{"formula": "cobalt chromite", "sg": "F4̄3m, #216", "case": "-2.25% equibiaxial strain in (111), other strain components zero", "xc": "DFT-PBE", "largest local magnetic moment (spin contribution) [μ_B]": 2.803, "total energy per atom referenced to zero strain [meV per atom]": 15.32, "direction-averaged in-plane stress σip (positive for tension) [GPa]": -10.42}
{"formula": "CoHf₃O₄F₆", "sg": "Fm3̄m, #225", "xc": "DFT (r2SCAN)", "largest local magnetic moment (spin contribution) [μ_B]": 2.760}
{"formula": "ilmenite-type cobalt titanate", "xc": "PBE+U", "largest local magnetic moment (spin contribution) [μ_B]": 2.663, "lab value": "ordered moment = 3.08 μB (for Co, at 1.5 K, by neutron diffraction, on a powder)"}
{"formula": "Ir₂CoO₆", "sg": "C2/c, #15", "xc": "DFT (r2SCAN)", "largest local magnetic moment (spin contribution) [μ_B]": 2.590}
{"formula": "LiCo₁₁O₁₇", "sg": "R3m, #160", "xc": "DFT (r2SCAN)", "largest local magnetic moment (spin contribution) [μ_B]": 2.940}
{"formula": "EuHgSe₂", "sg": "Pmc2₁, #26", "xc": "PBE+U", "largest local magnetic moment (spin contribution) [μ_B]": 6.750}
{"formula": "Mn₅ZnO₈", "sg": "F4̄3m, #216", "xc": "DFT (r2SCAN)", "largest local magnetic moment (spin contribution) [μ_B]": 4.410}
{"formula": "Rb₆Ir₃CoO₁₂", "sg": "R3̄, #148", "xc": "PBE+U", "largest local magnetic moment (spin contribution) [μ_B]": 0.870}
{"formula": "Li₂AgCrF₆", "sg": "P2₁/c, #14", "xc": "PBE+U", "largest local magnetic moment (spin contribution) [μ_B]": 2.920}
{"formula": "AgMn₃F₁₀", "sg": "Fddd, #70", "xc": "PBE+U", "largest local magnetic moment (spin contribution) [μ_B]": 3.950}
{"formula": "Na₂MgCoF₆", "sg": "P4/mmm, #123", "xc": "DFT (r2SCAN)", "largest local magnetic moment (spin contribution) [μ_B]": 2.700}
{"formula": "thortveitite-type manganese pyrophosphate", "xc": "hybrid DFT (HSE06)", "largest local magnetic moment (spin contribution) [μ_B]": 4.597}